Q: What does HSE06 hybrid DFT give for a free-standing 2D crystal of Bi$_{2}$GaSbTe$_{6}$?
A: The electron affinity is 4.6 eV.

Q: What does DFT (PBE) give for marcasite FeS$_{2}$?
A: The calculated density is 4.855 g/cm^3, the mean NN distance is 2.234 Å, the a-axis lattice constant is 4.450 Å, the lattice constant b is 5.425 Å, the unit-cell parameter c is 3.399 Å and the ⟨d$_{NN}$⟩ (S site, 4-fold coordination) is 2.252 Å.
As measured, FeS2 (Pnnm) has a density of 4.9 g/cm³ (marcasite) and a = 4.447, b = 5.429, c = 3.385 Å (marcasite, single crystal, 160 K, Pnnm setting, single-crystal X-ray diffraction, on the paper's own axes).

Task: estimate the DFT (PBE) result for Mg2Pb (space group Fm-3m) (+1.5% biaxial strain in the (001) plane).
Answer: cell volume per atom 28 A^3/atom
In experiments on unstrained Mg2Pb (Fm-3m), the volume is 26.62 Å³/atom (diffraction).

Q: What does DFT (PBEsol) give for BaSrO2 (space group P4/mmm)?
A: The lowest optical phonon frequency at Γ (imaginary shown as negative) is -83.64 cm-1 and the average electronic part of the relative permittivity is 4.150.

Q: What does DFT (PBE) give for monoclinic Al$_{4}$NPAs$_{2}$ (space group Cm, no. 8)?
A: The compression modulus is 85 GPa.

Task: estimate the DFT (PBE) result for orthorhombic TiSnO$_{4}$ (space group Pnc2, no. 30) (-1.6% uniaxial strain along [010]) (remark: without LO-TO splitting).
Answer: highest Γ-point phonon frequency 758 cm-1

Q: What does PBEsol+D3(BJ) give for trigonal InGaAsBi (space group P3m1, no. 156) (on the lattice of InGaAsSb) (remark: doubtful)?
A: The average DOS within approximately ±0.2 eV of the Fermi level is 0.209 states/eV per atom.

Task: estimate the PET-OMat-S (machine-learned potential) result for orthorhombic PdAuGe$_{2}$ (space group Pmn2$_{1}$, no. 31).
Answer: compression modulus 98 GPa

Task: estimate the DFT (PBEsol) result for tetragonal Nb$_{2}$S$_{5}$ (space group I4/mmm, no. 139) (at 2 GPa).
Answer: average DOS within approximately ±0.2 eV of the Fermi level 0.422 states/eV per atom

Task: estimate the MACE-MPA-0 (machine-learned potential) result for trigonal PbHgSeTe (space group P3m1, no. 156) (remark: without LO-TO splitting).
Answer: highest Γ-point phonon frequency 118 cm-1

Q: What does DFT (PBEsol) give for hexagonal Lu$_{2}$NiSi$_{3}$ (space group P$\bar{6}$m2, no. 187)?
A: The E$_{f}$ is -0.7 eV per atom.

Q: What does DFT (PBEsol) give for rhombohedral AgMn$_{4}$O$_{8}$ (space group R$\bar{3}$m, no. 166) (+2.4% uniaxial strain along [11-20])?
A: The cell volume per atom is 12 A^3/atom.

Q: What does DFT (PBE) give for monoclinic RuNiGe$_{2}$ (space group P2$_{1}$, no. 4) (at 12 GPa)?
A: The cell volume per atom is 13 A^3/atom.

Task: estimate the DFT (PBE) result for Cs2SiF6 (space group Fm-3m) (at 5 GPa).
Answer: average electron effective mass 0.59 m₀

Q: What does optB86b-vdW give for trigonal Os$_{2}$Se$_{3}$Te (space group P3m1, no. 156)?
A: The calculated band gap E$_{g}$ is 0.0 eV.

Q: What does HSE06@PBE give for Hf3ZrO8 (space group P-42m) (+2.4% biaxial strain in the (001) plane)?
A: The calculated band gap E$_{g}$ is 5.9 eV.

Q: What does DFT (PBEsol) give for rhombohedral NaLiTa$_{2}$O$_{6}$ (space group R3, no. 146)?
A: The a-axis lattice constant is 5.345 Å, the unit-cell parameter c is 13.74 Å, the calculated density is 7.150 g/cm^3 and the mean NN distance is 1.992 Å.

Q: What does DFT (PBEsol) give for trigonal Co$_{2}$GaAl$_{2}$ (space group P3m1, no. 156)?
A: The average DOS within approximately ±0.2 eV of the Fermi level is 0.796 states/eV per atom.

Task: estimate the PET-OMat-S (machine-learned potential) result for monoclinic Ni$_{3}$GeSi$_{2}$ (space group P2$_{1}$/m, no. 11) (+2% biaxial strain in the (001) plane).
Answer: strain energy 7.058 meV/atom and mean in-plane stress (negative in compression) 4.403 GPa

Q: What does HSE06 hybrid DFT give for SnSiO4 (space group Cmmm)?
A: The calculated smallest direct gap is 4.011 eV.

Q: What does PBE+D3(BJ)-ATM give for TiN (+0.75% biaxial strain in the (001) plane)?
A: The average DOS within approximately ±0.2 eV of the Fermi level is 0.420 states/eV per atom, the mean magnitude of the group velocity on the Fermi surface is 7.064 10⁵ m/s, the strain energy is 2.161 meV/atom and the mean in-plane stress (negative in compression) is 4.925 GPa.

Q: What does r2SCAN meta-GGA give for Y3Sc2InAs6 (space group P3m1)?
A: The calculated density is 5.535 g/cm^3, the mean NN distance is 2.821 Å, the a-axis lattice constant is 4.029 Å, the unit-cell parameter c is 19.65 Å and the ⟨d$_{NN}$⟩ (As site, 6-fold coordination) is 2.846 Å.

Task: estimate the DFT (PBEsol) result for Cd5Be2S7 (space group R3m).
Answer: cell volume per atom 22 A^3/atom

Q: What does DFT (PBEsol) give for rhombohedral NaLiNb$_{2}$O$_{6}$ (space group R3, no. 146) (+2% biaxial strain in the (0001) plane)?
A: The a-axis lattice constant is 5.442 Å, the unit-cell parameter c is 13.65 Å, the calculated density is 4.435 g/cm^3, the mean NN distance is 1.966 Å, the shortest Na–neighbor distance in the first coordination shell is 2.363 Å and the distance from sodium to the furthest atom in its first coordination sphere is 2.533 Å.